Calculations on AlZr4CN4 in Imm2 with PBEsol yield a volume of 11.5 Å³ per atom.
Calculations on Pd2Si in P-62m (-1.5% uniaxial strain along [11-20]) with r²SCAN yield a volume of 14.1 Å³ per atom. When unstrained Pd2Si (P-62m) is measured, the volume is 13.94 Å³/atom (diffraction).